Calculated properties

Calculations on nickeline (NiAs) (P63/mmc) with PBEsol yield a volume of 14.0 Å^3/atom. Experimentally, it has a volume of 14.07 Å³/atom (diffraction).
With HSE06+D3(BJ), we obtain for a nanosheet of Ge5 P6 Si1 a calculated band gap E_g of 2.40 eV.
Calculations on Ti4GeSi7 (C2) (+2.4% uniaxial strain along [001], other dimensions held) with PBEsol yield a DOS within ~0.4 eV of E_F of 0.392 states/eV per atom.
With PET-MAD-S 1.6 (machine-learned potential), we obtain for Pb3 S2 Se1 (Immm) (+0.75% uniaxial strain along [100]) a volume of 27.7 Å^3/atom.
With HSEsol, we obtain for cubic perovskite KMnF3 (Pm-3m) a magnetization M of 0.00 Bohr magnetons per atom.
With r2SCAN, we obtain for Ba3 Bi3 La2 (P-4m2) (remark: doubtful: it includes the strain energy of another functional's geometry) an enthalpy of formation of -0.74 eV per atom.
Calculations on Al1 Ga1 Sb2 (Ima2) with PBE yield an energy difference ΔE with respect to the P-4m2 ordered configuration of -0.386 meV/atom.
With r2SCAN, we obtain for C2 Si1 Ti1 (P3m1) (remark: without LO-TO splitting) a maximum zone-center phonon frequency (no LO-TO splitting) of 839 cm-1.